We ran rMS-RPBEl on Sn incorporated on the Al sublattice in hexagonal CsAlF4 (1 of 6 replaced) (remark: doubtful: it includes the strain energy of another functional's geometry) and found that its substitution energy is 5.98 eV.
We ran r2SCAN+rVV10 on Sb incorporated on the S sublattice in tetragonal BaLa2S4 (No. 122) (1 of 16 replaced) and found that its substitution energy is 3.79 eV.
We ran r²SCAN on the neutral O interstitial in rhombohedral Ag3GaBi3S8 (No. 166) (30-site supercell) and found that its density of states within about 0.4 eV of the Fermi level is 0.272 states/eV per atom.
When a (001)-oriented rock-salt AmP surface (film thickness 11.3 Å) is calculated with PBEsol+SOC, the computed band gap is 0.00 eV.
When Ru incorporated on the Fe sublattice in monoclinic FeSb4 (No. 5) (1 of 6 replaced) is calculated with r²SCAN, the computed widest gap near the Fermi level is 0.445 eV and the computed gap between filled and empty levels is 0.445 eV.
When a (100)-oriented tetragonal YAuCuSi2 surface (No. 119) (film thickness 12.1 Å) is calculated with r2SCAN+SOC, the work function is 4.21 eV.
When orthorhombic PtNi2CuAl4 (No. 47) is calculated with AM05, the density of states within about 0.4 eV of the Fermi level is 0.323 states/eV per atom.
We ran MS1 on A15 Cr3Rh (No. 223) and found that its density of states within about 0.4 eV of the Fermi level is 1.344 states/eV per atom.
When monoclinic ZnVF5 (No. 15) is calculated with PBEsol, the largest spin moment on one atom is 1.587 μB.
We ran HSE06 on a neutral vanadium vacancy (site 9 of 9) in triclinic V9S8 (No. 1) (34-site supercell) (remark: doubtful: the average over energy may be far from the value at the Fermi level itself, and can even change the other way) and found that its density of states within about 0.4 eV of the Fermi level is 0.373 states/eV per atom.
When a (010)-oriented orthorhombic Pu surface (No. 70) (film thickness 4.1 Å) is calculated with r2SCAN+SOC, the work function is 3.20 eV.
When hexagonal CaPt3PdB (No. 191) is calculated with WC (remark: doubtful: it includes the strain energy of another functional's geometry), the formation energy is -0.66 eV per atom.
When a (110)-oriented tetragonal Mg5AgIn4 surface (No. 123) (film thickness 9.2 Å) is calculated with HSEsol (remark: doubtful: the run may have ended in a false, metastable or unconverged electronic or spin state), the work function is 4.05 eV.
We ran HSE06 on monoclinic Ge2SSe (No. 14) and found that its computed smallest direct gap is 1.594 eV and its hole mass (harmonic mean over directions) is 0.382 m_e. As measured, Ge2SSe (alloy, Pnma) has a smallest direct gap of 1.38 eV (polarised absorption and photoreflectance).
When the neutral O interstitial in trigonal Sc3In3Al2N8 (No. 156) (32-site supercell) is calculated with DSH, the computed widest gap near the Fermi level is 2.967 eV and the computed gap between filled and empty levels is 2.967 eV.
When the (0001) surface of Au2Sn3 (P63/mmc) (19.7 Å film) is calculated with PBEsol, the work function is 4.23 eV.